First-principles data

- C₁₄H₁₃N₃O₄S₂ (space group P1̄): r2SCAN+rVV10 volume 9.7 Å³ per atom
- CaPd8Pt4 (space group I4/mmm): r²SCAN volume 16.6 Å³ per atom
- C12H25NO13 (space group P1): r2SCAN+rVV10 volume 7.7 Å³ per atom
- Sc₄Ru₂ZnSn (space group R3̄m): r²SCAN volume 18.1 Å³ per atom
- Ca5Ga4 (space group C2/m): r²SCAN volume 27.3 Å³ per atom
- TaNb₁₄Al (space group P4/mmm): r²SCAN volume 17.9 Å³ per atom
- Sr₂SnS₄ (space group P2₁/c): r2SCAN+rVV10 volume 26.0 Å³ per atom; vs measured: Sr2SnS4 (Ama2): volume 26.61 Å³/atom (diffraction)
- BaSrIr₂Si₂ (space group P4mm): r2SCAN+rVV10 volume 25.9 Å³ per atom
- InSb₃Te₆ (space group P2₁/m): r2SCAN+rVV10 volume 34.1 Å³ per atom
- Rh₂Zn₂Ge (space group P4/mbm): r²SCAN volume 15.0 Å³ per atom
- RbNaTl₂I₄ (space group P2/m): r2SCAN+rVV10 volume 41.7 Å³ per atom
- Rb2CeU2Se6 (space group C2/m): r2SCAN+rVV10 volume 34.6 Å³ per atom
- NbWFe4 (space group F-43m): r²SCAN volume 13.2 Å³ per atom
- Ba3Sr (space group P4/mmm): r²SCAN volume 65.0 Å³ per atom
- SrCuIrO₅ (space group C2/c): r²SCAN volume 12.7 Å³ per atom
- ZrCoGa (space group P6̄2m): r²SCAN volume 15.9 Å³ per atom